First-principles data

HfOHI (space group R-3m)
functional: MACE-MPA-0+D3(BJ) (machine-learned potential)
ΔH_f: -1.84 eV atom⁻¹

RbVBr6 (space group C2/m)
functional: PET-OMat-S (machine-learned potential)
ΔH_f: -1.07 eV atom⁻¹

RbYS2 (space group P-3m1)
functional: PBEsol
ΔH_f: -1.88 eV atom⁻¹

BaSr2Tl3S3Cl3 (space group Cm)
functional: optPBE-vdW
ΔH_f: -1.80 eV atom⁻¹

RhAlCu4 (space group P4/mmm)
functional: PBEsol
ΔH_f: -0.07 eV atom⁻¹

TaV3Ge2C2 (space group P3m1)
functional: WC
remark: doubtful: it includes the strain energy of another functional's geometry
ΔH_f: -0.56 eV atom⁻¹

Sn2Se2S (space group Pm)
functional: HSE06
remark: doubtful: it includes the strain energy of another functional's geometry
ΔH_f: -0.30 eV atom⁻¹

K2PtF6 (space group Fm-3m)
functional: r²SCAN
ΔH_f: -2.36 eV atom⁻¹
experiment: K2PtF6 (P-3m1): formation enthalpy = -2.367 eV per atom (at 298 K, by solution calorimetry)

Ge2Bi2S5 (space group P-3m1)
functional: rVV10
ΔH_f: -0.44 eV atom⁻¹

Cs3RbCa4As2Sb2 (space group I4mm)
functional: PBEsol
ΔH_f: -0.85 eV atom⁻¹

Cs2H2S (space group C2/c)
functional: LDA
ΔH_f: -0.74 eV atom⁻¹

Lu3InS (space group Pm-3m)
functional: MS-PBEl
ΔH_f: -0.76 eV atom⁻¹

Cu2FeSiS4 (space group I-42m)
functional: LDA
remark: not the ground state; doubtful: it includes the strain energy of another functional's geometry
ΔH_f: -0.48 eV atom⁻¹

Sr4MnCuO6 (space group C2/m)
functional: LDA
remark: doubtful: it includes the strain energy of another functional's geometry
ΔH_f: -2.56 eV atom⁻¹

ordered Sr0.25Ca0.75S (space group P4/mmm)
functional: r2SCAN+D3(BJ)
ΔH_f: -2.55 eV atom⁻¹

SrCaZn (space group P4/nmm)
functional: PET-OMat-S (machine-learned potential)
ΔH_f: -0.12 eV atom⁻¹

CaNi3B (space group P4mm)
functional: HSE06
ΔH_f: -0.17 eV atom⁻¹

MgCu2GeSe3Te (space group Cm)
functional: SevenNet-l3i5 (machine-learned potential)
ΔH_f: -0.43 eV atom⁻¹

ordered PdTe0.75Se1.25 (space group P3m1)
functional: PET-OMAD-S (machine-learned potential)
ΔH_f: -0.33 eV atom⁻¹

YScGa2N4 (space group P4mm)
functional: r2SCAN+D3(BJ)-ATM
ΔH_f: -1.09 eV atom⁻¹

Sr2Mg2HfScPt4 (space group C222)
functional: mBEEF
ΔH_f: -0.94 eV atom⁻¹

La6N2O2SeS3 (space group Cm)
functional: SevenNet-0 (machine-learned potential)
ΔH_f: -2.38 eV atom⁻¹

Cd2Be3S3Se2 (space group R3m)
functional: HSE06
ΔH_f: -0.77 eV atom⁻¹

ordered PtTe0.75S0.25Se (space group Cm)
functional: rVV10
ΔH_f: -0.34 eV atom⁻¹

GaPOSeS2 (space group P1)
functional: r2SCAN+D3(BJ)
remark: doubtful: it includes the strain energy of another functional's geometry
ΔH_f: -0.90 eV atom⁻¹

Ca3MgTe4 (space group Pm-3m)
functional: PET-OMAD-S (machine-learned potential)
ΔH_f: -1.42 eV atom⁻¹

Ni5PtB6 (space group Cm)
functional: r²SCAN
ΔH_f: -0.11 eV atom⁻¹

GaSb2BAs4 (space group P3m1)
functional: rev-vdW-DF2
ΔH_f: 0.24 eV atom⁻¹

BaPtIn5 (space group P4/mmm)
functional: r²SCAN
ΔH_f: -0.48 eV atom⁻¹

LaY2In3 (space group P4/mmm)
functional: vdW-DF3-opt1
ΔH_f: -0.56 eV atom⁻¹

InGaB3As5 (space group Cm)
functional: LDA
remark: doubtful: it includes the strain energy of another functional's geometry
ΔH_f: 0.08 eV atom⁻¹

ordered In0.5Al0.25Ga0.25Te (space group Cm)
functional: HSE06
ΔH_f: -0.41 eV atom⁻¹